Relaxed structures from a DFT study of I on Se's site in PbSe (Fm-3m)

They can include metastable forms and reference structures, such as a clean host or a free molecule. Learned potentials proposed many of the starting structures, and made any amorphous part.

A periodic cell (IPb27Se26, charge +1), relaxed in r2SCAN+rVV10:
54
Lattice="9.2109 0 -9.2109 0 9.2109 -9.2109 9.2109 9.2109 0" pbc="T T T"
Se 9.222 9.221 -15.36
Pb 18.397 15.372 -15.364
I 12.284 12.276 -15.349
Se 15.351 15.342 -15.342
Pb 15.372 18.396 -15.349
Se 9.229 6.141 -12.29
Pb 6.159 6.153 -12.266
Pb 12.29 6.167 -12.262
Pb 3.076 9.189 -12.264
Se 6.149 9.218 -12.276
Pb 9.209 9.205 -12.289
Se 12.293 9.226 -12.285
Se 9.236 12.288 -12.298
Se 15.355 12.284 -12.281
Pb 18.402 12.282 -12.269
Se 12.296 15.345 -12.285
Pb 6.177 12.278 -12.247
Pb 12.29 12.282 -12.066
Pb 9.175 12.282 -9.25
Se 9.216 3.07 -9.208
Se 6.135 6.137 -9.198
Pb 9.198 6.149 -9.231
Se 12.28 6.131 -9.204
Pb 15.351 6.148 -9.215
Se 3.067 9.219 -9.203
Pb 6.14 9.204 -9.214
Se 9.21 9.217 -9.216
Pb 12.277 9.189 -9.236
Se 15.346 9.217 -9.2
Se 6.128 12.282 -9.192
Se 12.274 12.281 -9.16
Pb 15.366 12.282 -9.229
Se 9.212 15.347 -9.213
Pb 12.274 15.373 -9.236
Pb 8.995 3.068 -6.156
Pb 9.188 9.187 -6.154
Se 9.268 12.28 -6.153
Se 6.092 3.072 -6.127
Se 3.076 6.086 -6.138
Se 9.225 6.131 -6.148
Pb 6.164 6.164 -6.135
Pb 12.28 6.349 -6.143
Pb 3.068 8.994 -6.146
Se 6.139 9.223 -6.133
Se 12.286 9.26 -6.139
Pb 6.357 12.279 -6.13
Pb 12.282 12.278 -6.145
Se 3.089 3.075 -3.123
Se 6.149 6.137 -3.064
Pb 9.21 6.146 -3.076
Pb 6.152 9.202 -3.062
Se 9.227 9.22 -3.082
Pb 3.057 3.07 -0.214
Pb 9.199 9.203 -0.018

A periodic cell (IPb64Se63, charge +1), relaxed in r2SCAN+rVV10:
128
Lattice="-12.2813 0 12.2813 0 12.2813 12.2813 -12.2813 12.2813 0" pbc="T T T"
Pb 0.002 0.001 0.001
Se -3.128 3.071 3.073
Pb -0.219 3.071 3.069
Se -6.14 6.138 3.075
Se -9.208 9.149 3.073
Pb -9.209 12.057 3.072
Se -12.276 12.284 3.071
Se -6.138 3.071 6.143
Pb -12.28 6.147 6.146
Se -9.205 6.139 6.141
Se -3.065 6.141 6.142
Se -12.276 9.212 6.141
Se -6.137 9.212 6.144
Se -15.346 12.283 6.142
Pb -12.275 12.284 6.14
Se -9.206 12.285 6.141
Pb -6.136 12.283 6.145
Se -12.273 15.353 6.139
Pb -6.13 6.146 6.151
Pb -15.346 9.212 6.153
Pb -9.206 9.201 6.165
Pb -3.065 9.212 6.154
Pb -18.412 12.279 6.15
Pb -15.357 15.353 6.165
Pb -9.205 15.352 6.369
Se -9.208 3.071 9.154
Se -12.277 6.14 9.212
Se -6.139 6.141 9.216
Pb -15.349 6.153 9.213
Pb -9.208 6.163 9.203
Pb -3.067 6.152 9.213
Pb -18.408 9.212 9.216
Se -15.349 9.212 9.213
Pb -12.289 9.212 9.211
Se -9.209 9.212 9.213
Pb -6.127 9.212 9.216
Se -3.068 9.211 9.213
Pb -0.008 9.212 9.211
Se -18.42 12.283 9.216
Pb -15.349 12.271 9.213
Se -12.278 12.283 9.211
Pb -9.208 12.261 9.225
Se -6.139 12.283 9.215
Pb -3.068 12.271 9.213
Pb -18.398 15.353 9.206
Se -15.349 15.352 9.213
Pb -12.3 15.353 9.222
Se -12.277 18.422 9.212
Se -9.208 15.352 9.277
Pb -9.212 3.071 12.062
Se -12.277 3.071 12.285
Pb -18.416 6.146 12.282
Se -15.35 6.14 12.285
Pb -12.28 6.141 12.283
Se -9.21 6.138 12.287
Se -18.422 9.212 12.286
Pb -15.351 9.212 12.272
Se -12.279 9.211 12.283
Pb -9.21 9.222 12.263
Se -6.14 9.211 12.286
Pb -3.07 9.211 12.273
Se -21.491 12.284 12.287
Pb -18.422 12.283 12.287
Se -15.351 12.283 12.284
Pb -12.285 12.278 12.278
Se -9.21 12.284 12.287
Pb -6.136 12.277 12.282
Se -3.069 12.283 12.284
Se -18.423 15.352 12.289
Pb -15.341 15.352 12.262
Se -12.278 15.352 12.285
Pb -9.211 15.352 12.309
Se -6.142 15.352 12.289
Pb -18.422 18.421 12.288
Se -15.351 18.421 12.284
Pb -12.285 18.426 12.278
Se -9.21 18.419 12.287
Se -12.279 21.493 12.283
Se -12.276 6.139 15.353
Pb -15.36 6.163 15.354
Pb -9.209 6.363 15.354
Pb -18.398 9.2 15.356
Se -15.349 9.212 15.353
Pb -12.3 9.223 15.352
Se -9.208 9.271 15.354
Se -18.421 12.284 15.356
Pb -15.338 12.26 15.354
Se -12.275 12.284 15.353
Pb -9.208 12.306 15.354
Se -6.14 12.284 15.356
I -21.486 15.349 15.359
Pb -18.194 15.352 15.358
Se -15.287 15.352 15.354
Pb -12.254 15.352 15.352
Se -9.208 15.351 15.355
Pb -6.163 15.352 15.357
Se -18.421 18.419 15.356
Pb -15.338 18.444 15.354
Se -12.275 18.42 15.353
Pb -9.208 18.397 15.355
Pb -18.398 21.503 15.356
Se -15.349 21.493 15.353
Pb -12.3 21.481 15.352
Pb -15.36 24.542 15.354
Se -12.276 9.212 18.422
Se -15.347 12.283 18.423
Pb -12.28 12.277 18.427
Se -9.206 12.285 18.422
Se -18.419 15.353 18.425
Pb -15.335 15.353 18.446
Se -12.273 15.353 18.421
Pb -9.205 15.353 18.4
Pb -24.555 18.422 18.422
Se -21.487 18.42 18.422
Pb -18.417 18.422 18.426
Se -15.347 18.422 18.423
Pb -21.487 21.504 18.446
Se -18.418 21.493 18.425
Se -12.278 12.283 21.493
Pb -18.398 15.352 21.509
Se -15.349 15.352 21.495
Pb -12.3 15.353 21.481
Pb -21.489 18.444 21.506
Se -18.42 18.422 21.496
Se -21.49 21.493 21.494
Pb -21.489 24.542 21.484
Pb -15.363 15.352 24.544
Pb -21.491 21.481 24.544

A periodic cell (IPb27Se26, charge +1), relaxed in HSE06:
54
Lattice="9.2109 0 -9.2109 0 9.2109 -9.2109 9.2109 9.2109 0" pbc="T T T"
Se 9.219 9.218 -15.358
I 12.288 12.28 -15.354
Pb 18.398 15.374 -15.365
Pb 15.373 18.395 -15.35
Se 15.355 15.345 -15.342
Se 9.226 6.138 -12.291
Pb 6.154 6.15 -12.269
Pb 12.289 6.163 -12.262
Pb 3.074 9.189 -12.263
Se 6.151 9.219 -12.277
Pb 9.209 9.201 -12.283
Se 12.295 9.22 -12.282
Se 9.228 12.286 -12.294
Se 15.362 12.283 -12.279
Pb 18.404 12.28 -12.266
Se 12.294 15.349 -12.281
Pb 6.172 12.282 -12.247
Pb 12.289 12.283 -12.062
Pb 6.161 3.07 -9.231
Se 9.216 3.071 -9.213
Se 6.135 6.135 -9.198
Se 12.28 6.132 -9.206
Pb 9.197 6.152 -9.23
Se 3.067 9.219 -9.207
Pb 6.145 9.202 -9.216
Se 9.213 9.216 -9.214
Pb 12.273 9.184 -9.239
Se 15.343 9.218 -9.199
Se 6.13 12.283 -9.196
Pb 9.171 12.279 -9.25
Se 12.276 12.28 -9.169
Se 9.213 15.346 -9.214
Pb 12.274 15.376 -9.237
Pb 8.989 3.068 -6.156
Pb 9.186 9.184 -6.154
Pb 3.07 3.068 -6.138
Se 6.104 3.072 -6.128
Se 3.078 6.096 -6.139
Se 9.219 6.133 -6.144
Pb 6.164 6.164 -6.137
Pb 12.28 6.359 -6.143
Pb 3.068 8.988 -6.146
Se 6.142 9.22 -6.131
Se 12.287 9.251 -6.14
Pb 6.366 12.281 -6.135
Se 9.253 12.281 -6.149
Se 3.087 3.074 -3.106
Se 6.152 6.139 -3.064
Pb 9.21 6.151 -3.072
Pb 6.154 9.203 -3.059
Se 9.226 9.222 -3.082
Pb 3.061 3.071 -0.226
Pb 6.143 6.149 -0.005
Pb 9.195 9.201 -0.021

A periodic cell (IPb27Se26, net moment 1 μB), relaxed in HSE06 with forces of up to 0.11 eV/Å left:
54
Lattice="9.2109 0 -9.2109 0 9.2109 -9.2109 9.2109 9.2109 0" pbc="T T T"
Se 9.227 9.221 -15.369
I 12.289 12.276 -15.352
Pb 18.395 15.379 -15.377
Pb 15.374 18.394 -15.352
Se 15.36 15.34 -15.34
Se 9.236 6.146 -12.294
Pb 6.162 6.152 -12.272
Pb 12.295 6.158 -12.272
Se 6.162 9.218 -12.274
Pb 9.214 9.205 -12.298
Se 12.305 9.218 -12.297
Pb 6.176 12.284 -12.25
Se 9.243 12.287 -12.304
Se 15.37 12.287 -12.278
Pb 18.413 12.283 -12.284
Se 12.307 15.35 -12.291
Pb 12.29 18.404 -12.274
Pb 12.3 12.284 -12.061
Pb 12.267 9.184 -9.255
Pb 9.165 12.278 -9.272
Pb 12.27 15.374 -9.252
Se 9.214 3.07 -9.216
Se 6.143 6.137 -9.197
Se 12.28 6.135 -9.207
Pb 15.343 6.146 -9.22
Pb 9.193 6.155 -9.245
Se 3.066 9.22 -9.211
Pb 6.138 9.205 -9.218
Se 9.213 9.213 -9.223
Se 15.345 9.216 -9.201
Se 6.131 12.282 -9.185
Se 12.277 12.28 -9.173
Pb 15.361 12.281 -9.239
Se 9.214 15.345 -9.219
Pb 8.985 3.064 -6.176
Se 9.228 6.133 -6.154
Pb 12.277 6.366 -6.163
Pb 3.066 8.979 -6.16
Pb 9.181 9.184 -6.167
Se 9.261 12.285 -6.162
Pb 12.28 12.28 -6.157
Se 6.106 3.07 -6.13
Se 3.084 6.095 -6.143
Pb 6.162 6.167 -6.138
Se 6.14 9.221 -6.131
Se 12.288 9.254 -6.148
Pb 6.372 12.283 -6.128
Se 3.101 3.073 -3.13
Se 6.166 6.145 -3.06
Pb 9.214 6.148 -3.09
Pb 6.159 9.202 -3.065
Se 9.232 9.22 -3.087
Pb 3.048 3.07 -0.251
Pb 9.188 9.201 -0.036

A periodic cell (IPb27Se26, charge +1), relaxed in DD-RSH-CAM:
54
Lattice="9.2109 0 -9.2109 0 9.2109 -9.2109 9.2109 9.2109 0" pbc="T T T"
Se 9.222 9.221 -15.36
Pb 18.397 15.372 -15.364
I 12.284 12.276 -15.349
Se 15.351 15.342 -15.342
Pb 15.372 18.396 -15.349
Se 9.229 6.141 -12.29
Pb 6.159 6.153 -12.266
Pb 12.29 6.167 -12.262
Pb 3.076 9.189 -12.264
Se 6.149 9.218 -12.276
Pb 9.209 9.205 -12.289
Se 12.293 9.226 -12.285
Se 9.236 12.288 -12.298
Se 15.355 12.284 -12.281
Pb 18.402 12.282 -12.269
Se 12.296 15.345 -12.285
Pb 6.177 12.278 -12.247
Pb 12.29 12.282 -12.066
Pb 9.175 12.282 -9.25
Se 9.216 3.07 -9.208
Se 6.135 6.137 -9.198
Pb 9.198 6.149 -9.231
Se 12.28 6.131 -9.204
Pb 15.351 6.148 -9.215
Se 3.067 9.219 -9.203
Pb 6.14 9.204 -9.214
Se 9.21 9.217 -9.216
Pb 12.277 9.189 -9.236
Se 15.346 9.217 -9.2
Se 6.128 12.282 -9.192
Se 12.274 12.281 -9.16
Pb 15.366 12.282 -9.229
Se 9.212 15.347 -9.213
Pb 12.274 15.373 -9.236
Pb 8.995 3.068 -6.156
Pb 9.188 9.187 -6.154
Se 9.268 12.28 -6.153
Se 6.092 3.072 -6.127
Se 3.076 6.086 -6.138
Se 9.225 6.131 -6.148
Pb 6.164 6.164 -6.135
Pb 12.28 6.349 -6.143
Pb 3.068 8.994 -6.146
Se 6.139 9.223 -6.133
Se 12.286 9.26 -6.139
Pb 6.357 12.279 -6.13
Pb 12.282 12.278 -6.145
Se 3.089 3.075 -3.123
Se 6.149 6.137 -3.064
Pb 9.21 6.146 -3.076
Pb 6.152 9.202 -3.062
Se 9.227 9.22 -3.082
Pb 3.057 3.07 -0.214
Pb 9.199 9.203 -0.018

A periodic cell (IPb27Se26, net moment 1 μB), relaxed in DD-RSH-CAM:
54
Lattice="9.2109 0 -9.2109 0 9.2109 -9.2109 9.2109 9.2109 0" pbc="T T T"
Se 9.227 9.222 -15.37
I 12.289 12.276 -15.353
Pb 18.397 15.377 -15.377
Pb 15.373 18.395 -15.351
Se 15.359 15.34 -15.339
Se 9.236 6.145 -12.295
Pb 6.162 6.151 -12.272
Pb 12.295 6.157 -12.273
Pb 3.079 9.195 -12.275
Se 6.162 9.218 -12.274
Pb 9.215 9.206 -12.298
Se 12.305 9.219 -12.297
Pb 6.176 12.284 -12.251
Se 9.244 12.287 -12.305
Se 15.371 12.287 -12.277
Pb 18.416 12.283 -12.286
Se 12.308 15.35 -12.292
Pb 12.301 12.284 -12.069
Pb 12.267 9.185 -9.253
Pb 9.166 12.278 -9.271
Se 9.213 3.07 -9.217
Se 6.143 6.137 -9.196
Se 12.28 6.134 -9.207
Pb 15.343 6.146 -9.219
Pb 9.193 6.154 -9.245
Se 3.065 9.22 -9.211
Pb 6.138 9.206 -9.217
Se 9.212 9.214 -9.224
Se 15.344 9.216 -9.201
Se 6.129 12.282 -9.185
Se 12.276 12.28 -9.172
Pb 15.359 12.281 -9.237
Se 9.213 15.345 -9.22
Pb 12.27 15.372 -9.25
Pb 8.992 3.064 -6.176
Se 9.229 6.132 -6.155
Pb 12.277 6.357 -6.162
Pb 3.066 8.987 -6.16
Pb 9.182 9.185 -6.167
Se 9.261 12.285 -6.163
Pb 12.28 12.28 -6.156
Se 6.105 3.07 -6.129
Se 3.084 6.093 -6.143
Pb 6.161 6.166 -6.138
Se 6.139 9.221 -6.131
Se 12.287 9.255 -6.149
Pb 6.364 12.283 -6.128
Se 3.102 3.073 -3.131
Se 6.166 6.145 -3.06
Pb 9.215 6.148 -3.09
Pb 6.159 9.203 -3.065
Se 9.233 9.22 -3.088
Pb 3.047 3.07 -0.243
Pb 9.188 9.202 -0.036
